Computed values

Formula	Space group	Method	Longitudinal elastic wave velocity [km/s]	S-wave velocity VS [km/s]	Debye temperature (ΘD) [K]	experiment
A15 Nb3Au	-	DFT-LDA	5.15	2.48	314	Debye temperature = 280 K (A15, calorimetric)
wurtzite zinc oxide	P63mc, #186	RPBE	5.70	2.81	401	longitudinal speed of sound = 6.37 km/s (303 K), transverse speed of sound = 2868 m/s (ceramic, conventionally sintered, extrapolated to zero porosity, ultrasonic velocity), Debye temperature = 415.8 K (wurtzite, single crystal, 293 K, from elastic constants, ultrasonic pulse)
BiCuOSe (bismuth copper oxyselenide)	P4/nmm, #129	RPBE	3.45	1.70	212	longitudinal speed of sound = 3290 m/s, transverse speed of sound = 1.9 km/s (polycrystal, 295 K, ultrasonic pulse-echo), Debye temperature = 243 K (from elastic constants)
LaIn3	Pm-3m, #221	rev-vdW-DF2	3.50	1.95	216	Debye temperature = 194 K (calorimetric, specific heat at 1.5-4.2 K)
orpiment (arsenic trisulfide)	P21/c, #14	r²SCAN	2.81	1.63	156	As2S3 (amorphous): longitudinal speed of sound = 2.6 km/s (298 K), transverse speed of sound = 1.49 km/s (290 K), Debye temperature = 165 K (low-temperature limit)
AlB2-type MgB2	P6/mmm	GGA-PBEsol	10.8	6.76	1023	Debye temperature = 1050 K (calorimetric, specific heat)
L21 Ni2NbSn	-	LAK	5.10	2.32	306	Debye temperature = 206 K (Heusler)
GdMnO3	Pnma	BLYP	5.01	2.82	396	Debye temperature = 474 K (orthorhombic, 300 K)
monoclinic copper germanium sulfide	-	revPBE	5.05	2.76	338	longitudinal speed of sound = 5.66 km/s (298 K, ultrasonic), Debye temperature = 254 K (300 K)
cubic lutetium dihydride	-	AM05	4.29	2.51	378	Debye temperature = 361 K
zinc-blende gallium phosphide	-	PBE+D3	6.10	3.58	430	longitudinal speed of sound = 6.32 km/s (298 K), transverse speed of sound = 3.75 km/s, Debye temperature = 446 K (300 K)
chalcopyrite silver gallium sulfide	-	revPBE+D3	4.08	1.48	172	Debye temperature = 255 K (T -> 0 K)